* Na2S4SbSc (P2/m): HSE06 calculated bandgap 2.16 eV
* L12 Pt$_{3}$Co, -0.5% uniaxial deformation along [001]: PBEsol+DMFT calculated bandgap 0.00 eV
* stannite-type CdCu$_{2}$SiTe$_{4}$, under biaxial strain of -1.2% in the (110) plane: revPBE0 (remark: doubtful: the k-points may have missed a band edge, or a crossing of bands) calculated bandgap 1.95 eV
* Ni$_{14}$PtFe (Amm2), under biaxial strain of -2.25% in the (100) plane: PBEsol calculated bandgap 0.00 eV
* ordered In$_{2.5}$Ga$_{0.5}$Te$_{4}$ (I-4), -1.5% uniaxial deformation along [001]: r2SCAN calculated bandgap 0.00 eV
* Sn$_{8}$AuCu (C222): r2SCAN calculated bandgap 0.00 eV
* CeN (Fm-3m), +1% biaxial strain in (111), no Poisson relaxation: LDA calculated bandgap 0.00 eV; vs experiment: unstrained CeN (Fm-3m): band gap 0 eV (a metal, no gap)
* wurtzite HgS: AM05 calculated bandgap 0.00 eV; vs experiment: HgS (cinnabar (alpha), P3121): band gap 2.1 eV (direct)
* TaKO$_{3}$ (Cmmm): N12-SX calculated bandgap 3.87 eV; vs experiment: TaKO3 (Pm-3m): band gap 3.6 eV (powder, diffuse reflectance absorption spectroscopy)
* Mg6Pd2AlGa (Pmm2), -0.5% uniaxial strain along [010]: r2SCAN calculated bandgap 0.00 eV
* In$_{2}$CuNi$_{3}$ (P3m1), at the lattice parameters of Au$_{3}$CuIn$_{2}$: HISS calculated bandgap 0.00 eV
* TiAl3-type Pt$_{3}$V, under biaxial strain of -1.2% in the (001) plane: r2SCAN calculated bandgap 0.00 eV
* gamma-MnO2 (C2/m): HISS (remark: not the ground state) calculated bandgap 3.11 eV; vs experiment: MnO2 (β, P42/mnm): band gap 0.26 eV
* BaBi2HfO6 (R3), +2.25% shear strain between [0001] and [1-100]: r²SCAN+rVV10 calculated bandgap 3.34 eV
* C$_{6}$H$_{8}$N$_{8}$O$_{8}$ (C2/m), under 3 GPa: r²SCAN-L calculated bandgap 0.91 eV
* Co$_{7}$Nb$_{2}$ (C2/m), under biaxial strain of +1.6% in the (100) plane: PBEsol+SOC calculated bandgap 0.00 eV
* Cr5B3 (I4/mcm), -1.5% biaxial strain in the (001) plane: HSE06 calculated bandgap 0.00 eV; vs experiment: unstrained Cr5B3 (I4/mcm): band gap 0 eV (metallic, no gap)
* In2Ga3Al3P8 (P3m1): PBEsol calculated bandgap 1.00 eV
* TiNbNi2Cu2 (P-3m1): PBEsol calculated bandgap 0.00 eV
* C$_{6}$Br$_{6}$ (P2$_{1}$/c): HSE06+D3 calculated bandgap 3.60 eV
* Ge4SSe2Te (I-42m): HSE06 calculated bandgap 0.00 eV
* NbBi$_{3}$O$_{7}$ (C222$_{1}$): GW (G0W0@r²SCAN) calculated bandgap 2.95 eV
* GaInCr2O8 (P-3m1): DSH calculated bandgap 2.63 eV
* Ga$_{2}$B$_{2}$N$_{3}$As (P3m1): HSE06 calculated bandgap 0.00 eV